Calculated properties

KCaBr₃(101̄1) slab (R3̄), 12.5-Å-thick slab by r²SCAN → electron affinity χ 1.56 eV
zircon-type ScVO₄ (I4₁/amd), sodium substitutional on vanadium, 1/8 substitution by DD-RSH-CAM → calculated maximum gap around the Fermi energy 4.378 eV, calculated HOMO-LUMO energy gap ΔEHL 4.378 eV, total magnetization of the cell 4 Bohr magnetons, largest on-site spin moment 0.827 Bohr magnetons [measured: undoped ScVO4 (I41/amd): optical gap 3.49 eV (77 K, lowest band of the luminescence excitation spectrum)]
rhombohedral LaCuO₃ by r²SCAN → a 5.496 Å, c 13.16 Å [measured: a = 5.499, c = 13.217 Å (diffraction)]
TiNbO₄(100) slab (Pmma), 3.9-Å-thick slab by r2SCAN+D3(BJ) → work function Φ 3.75 eV
HfZr2C3 (P-3m1), (10-10) surface, 14.2 Å film by WC (remark: doubtful: it includes the strain energy of another functional's geometry) → surface energy 4.00 J/m2
Ba₃Sr₃Sn₂PbGe₃ (C2) by HSE (remark: doubtful: it includes the strain energy of another functional's geometry) → enthalpy of formation -0.67 eV/atom
Sc₂Ni₂Zn, film, in (010) orientation,, thickness: approx. 8 Å, indexing: ordered cell, substitution: Co for outermost Ni by HSE → density of states within about 0.2 eV of the Fermi energy 0.467 states/eV per atom
LiOsF₆(101̄0) slab (R3̄), 4.6-Å-thick slab by HISS → electron affinity χ 6.15 eV
tetragonal GeO₂, gold substitutional on germanium, 1/8 substitution by HSE → calculated HOMO-LUMO energy gap ΔEHL 0.000 eV
Ti₆PtSn (Pm3̄), gold substitutional on platinum, 1/4 substitution by BEEF-vdW → density of states within about 0.4 eV of the Fermi energy 1.215 states/eV per atom
m-ZrO₂(110) slab, 3.6-Å-thick slab by MACE-MPA-0 (machine-learned potential) → surface energy 0.94 J/m2 [measured: ZrO2 (monoclinic, P21/c): mean surface energy 1.9 J/m² (surface enthalpy, derived from calorimetric data)]
LaZn₂GaAl(010) slab (Imm2), 10.5-Å-thick slab by r2SCAN+SOC → surface energy 1.29 J/m2
C15 ScIr2 (Fd-3m), Hf substituting for Sc, 1 in 8 by GGA-PBEsol → substitution energy E_sub 0.16 eV
Pd5Ni4 (Immm) by r²SCAN → density of states within about 0.4 eV of the Fermi energy 0.929 states/eV per atom, spin polarization around the Fermi energy -68.74 %, largest on-site spin moment 1.012 Bohr magnetons
TiIrGe (Pnma) by LDA (remark: doubtful: it includes the strain energy of another functional's geometry) → enthalpy of formation -0.76 eV/atom
SrPt₂Ge (P6₃/mmc) by MACE-MPA-0 (machine-learned potential) (remark: without LO-TO splitting) → highest phonon wavenumber at q = 0 (without LO–TO splitting) 200 cm^-1
PtPd₅(112̄0) slab (P6̄m2), 6.8-Å-thick slab by HSE → calculated band gap Eg 0.00 eV
Au₃Ag₄(010) slab (Immm), 4.1-Å-thick slab by HSE12s → calculated band gap Eg 0.00 eV
Rh₄Co(110) slab (I4/m), 4.2-Å-thick slab by PBEsol+DMFT → max. long-lived d moment (PM state) 1.465 Bohr magnetons, maximum short-time (τ = 0) d-shell moment 1.899 Bohr magnetons, ratio of the quasiparticle effective mass to the band mass 2.210
SrCuBi(112̄0) slab (R3m), 6.9-Å-thick slab by GGA-PBEsol → ionisation energy 3.28 eV
Ti₂Si₃Nb₂C₇ (Cm), tungsten substitutional on niobium (site 2 of 2), 1/6 substitution by GGA-PBEsol → substitution energy E_sub 0.77 eV
ordered Mg₀.₂₅Cd₀.₇₅S₀.₅Te₀.₅ (Cm) by GGA-PBEsol → atomic volume 28.6 Å3/atom
In₂AlPAs₂ (I4̄m2), neutral indium vacancy, 30-atom supercell, referenced to the pure elements by BEEF-vdW (remark: doubtful: it includes the strain energy of another functional's geometry) → formation energy 3.25 eV
MgAgCl₃ (P2₁/m) by GGA-PBEsol (remark: without LO-TO splitting) → highest phonon wavenumber at q = 0 (without LO–TO splitting) 340 cm^-1
Ru₃PtGeSi₃(110) slab (P4mm), 6.3-Å-thick slab by GGA-PBEsol → density of states within about 0.2 eV of the Fermi energy 0.443 states/eV per atom
AgHS (Ama2), (110) surface, 4.3 Å film by r²SCAN → surface energy 0.14 J/m2
tetragonal LaVO4 (I41/amd), Sr substituting for La, 1 in 6 by r2SCAN+rVV10 → total magnetization of the cell 1 Bohr magnetons, largest on-site spin moment 0.070 Bohr magnetons
L21 MnFe₂Si by PBEsol+DMFT → max. long-lived d moment (PM state) 2.665 Bohr magnetons, maximum short-time (τ = 0) d-shell moment 3.010 Bohr magnetons
pyrochlore In₂Si₂O₇, germanium substitutional on silicon, 1/8 substitution by HSE → calculated maximum gap around the Fermi energy 3.671 eV, calculated HOMO-LUMO energy gap ΔEHL 3.671 eV
HfPd₅Al (P4/mmm) by WC (remark: doubtful) → density of states within about 0.4 eV of the Fermi energy 0.198 states/eV per atom
Nb2Sn3S10 (C2/m), sheet, 1 layer by HSE06+D3(BJ) (remark: doubtful: differences from other cells or methods may come from unequal k-meshes, smearings or other settings) → calculated band gap Eg 0.43 eV
ordered Sn₀.₅Si₀.₁Ge₀.₄ (Cm) by r²SCAN → atomic volume 28.4 Å3/atom